Calculated properties

Q: What does GW (G0W0@PBEsol) give for wurtzite ZnO (space group P63mc) (+2.4% uniaxial strain along [0001], other dimensions held)?
A: The theoretical smallest direct gap is 1.747 eV.
Measurements on unstrained ZnO (P63mc) find a band gap of 3.4 eV (298 K).

Q: What does PBE give for monoclinic Ta2O5 (tantala) (space group Cm, No. 8) (+4.5% uniaxial strain along [001])?
A: The theoretical smallest direct gap is 3.063 eV.
In the lab, unstrained Ta2O5 (Amm2) shows a band gap of 4.0 eV (powder, diffuse reflectance).

Task: estimate the PBEsol result for hexagonal YRu3Si2 (space group P6/mmm, No. 191) (-0.5% biaxial strain in the (11-20) plane).
Answer: density of states within about 0.2 eV of the Fermi level 0.901 states/eV per atom, energy relative to the unstrained cell 0.802 meV/atom and mean in-plane stress, positive in tension -1.686 GPa

Q: What does PBEsol give for tetragonal BaMnAu2 (space group P4/mmm, No. 123) (+1% biaxial strain in the (110) plane)?
A: The volume is 22.3 Å³ per atom.